Computed values

Compound, Space group, System, Theory, Remark, Result, measured
YZrIn, "I4mm, #107", -, MACE-MPA-0 (machine-learned potential), -, mean atomic volume 25.5 Å^3/atom, -
Cu2SiO4, I-42d, "+1.6% biaxial strain in the (001) plane, other dimensions held", r²SCAN, -, average DOS within approximately ±0.4 eV of the Fermi level 0.388 states/eV per atom; spin polarization P close to the Fermi level -81.24 %; largest local spin magnetic moment μ_spin 0.700 μB; elastic strain energy 5.811 meV/atom; average in-plane stress (σxx + σyy)/2 (tensile > 0) 5.080 GPa, -
Pt4BP, P4/mmm, -, GGA-PBEsol, -, c-axis resistivity–mean free path product 7.659 10⁻¹⁶ Ω m², -
Rb2S, P42/mnm, -, DD-r2SCANH, -, calculated band-gap energy 3.26 eV, -
CuAl2AsSe2, "I-4m2, #119", -, TASK, -, effective mass of electrons 0.32 m0, -
La2Zn2PSbO2, "P4mm, #99", +3% uniaxial strain along [100], GAM, -, mean atomic volume 21.1 Å^3/atom, -
ZrSiC2, P3m1, at 2.5 GPa, r²SCAN, without LO-TO splitting, highest phonon wavenumber at q = 0 (without LO–TO splitting) 797 1/cm, -
Mo2AuC, "R3m, #160", -, rev-vdW-DF2, -, average DOS within approximately ±0.2 eV of the Fermi level 0.787 states/eV per atom; Fermi velocity averaged over the Fermi surface 3.185 10⁵ m/s, -
Sr2H2O2ClBr, "P3m1, #156", -, GGA-PBEsol, -, static dielectric constant ε0 7.0, -
WIr, P4/mmm, -, GGA-PBEsol, -, formation energy from the elements -0.30 eV atom⁻¹, -
KInC2O6, "R-3, #148", +0.8% biaxial strain in the (0001) plane, TM, -, mean atomic volume 13.2 Å^3/atom, -
VS, "P-6m2, #187", -, r²SCAN, -, mean atomic volume 13.1 Å^3/atom, VS (P63/mmc): volume = 14.21 Å³/atom (diffraction)
AgRhGeS4, "Imma, #74", -, GGA-PBEsol, doubtful, static dielectric constant ε0 16.4, -
LiAg2Ga3O6, "C2/m, #12", -, PBEsol+D3(BJ), -, formation energy from the elements -1.52 eV atom⁻¹, -
MgHfAgZn, "F-43m, #216", -, HSE, -, formation energy from the elements -0.09 eV atom⁻¹, -
ZrPdGe, "P-6m2, #187", -, GGA-PBEsol, -, compression modulus 159 GPa, -
BaCuTe2, "I-4m2, #119", -, GGA-PBEsol, -, direction-averaged ρλ 24.27 10⁻¹⁶ Ω m²; in-plane ρ0 × λ (⊥ c) 35.26 10⁻¹⁶ Ω m²; c-axis resistivity–mean free path product 14.95 10⁻¹⁶ Ω m²; Voigt-Reuss-Hill Poisson ratio ν_VRH 0.304; longitudinal sound speed in the polycrystalline material 3.458 km/s; vt (polycrystal) 1.834 km/s, -
Sr2RuHgO6, C2/m, on the lattice of Sr2RuZnO6, MACE-MPA-0 (machine-learned potential), -, wavenumber of the lowest-lying optical phonon at the Brillouin zone centre (negative if imaginary) -82.09 1/cm, -
fcc Pt, -, +2% uniaxial strain along [001], r²SCAN, -, mass per unit volume 21.11 g/cm^3; mean NN distance 2.764 Å; shortest Pt–neighbor distance in the first coordination shell 2.764 Å; maximum first-shell Pt–neighbour separation r_max 2.803 Å; mean ε_trans -0.789 %, "unstrained Pt (cubic, Fm-3m): density = 21450 kg/m³ (293 K)"
LaRh2Si2N, I4/mmm, -, r²SCAN, -, mean atomic volume 15.9 Å^3/atom, -
KTlS2, "I4/mcm, #140", -, PET-OMAD-S (machine-learned potential), -, mean atomic volume 25.5 Å^3/atom, -
MgS, P42/mnm, -, PET-OMat-S (machine-learned potential), -, wavenumber of the lowest-lying optical phonon at the Brillouin zone centre (negative if imaginary) 44.62 1/cm, -
MnAlSi, "Pnma, #62", -, GGA-PBEsol, -, mean atomic volume 11.9 Å^3/atom, -
GaAl2BN4, "I-42m, #121", "-3% biaxial strain in the (001) plane, other dimensions held", HSE06+BSE, -, 589 nm refractive index with excitonic contributions included 2.259, -
InSbCl6, "P312, #149", -, PET-MAD-S 1.6+D3(BJ) (machine-learned potential), -, mean atomic volume 28.1 Å^3/atom, -
BaCuAs2, Cmcm, -0.5% biaxial strain in the (001) plane, HSE, -, calculated band-gap energy 0.00 eV, -
Li2MgGeS4, I-4, -, AFQMC, -, cohesive energy per atom 3.863 eV atom⁻¹, -
Ca4GeAs, "P4/mmm, #123", on the lattice of Ca4SnAs, r²SCAN, -, phonon-limited basal-plane resistivity at 300 K 91.94 uOhm cm; phonon-limited resistivity along the c axis at 300 K 84.70 uOhm cm; electron-phonon coupling strength λ 0.457; electron mean free path λ (300 K) 3.719 nm, -
Zr2CuGe, "P4/mmm, #123", on the lattice of Ti2CuGe, HSEsol, -, wavenumber of the lowest-lying optical phonon at the Brillouin zone centre (negative if imaginary) 112.6 1/cm, -
Ti4TaCo5, "P4/mmm, #123", -, r²SCAN, -, total magnetic moment per atom 0.46 μB/atom, -
Mg4Bi, "P-3m1, #164", -, GGA-PBEsol, -, mean atomic volume 24.5 Å^3/atom, -
AlNiPt2, "P4/mmm, #123", -, LAK, doubtful: it includes the strain energy of another functional's geometry, ΔH_mix relative to NiPt (P4/mmm) and AlPt (P4/mmm) -121.5 meV/atom, -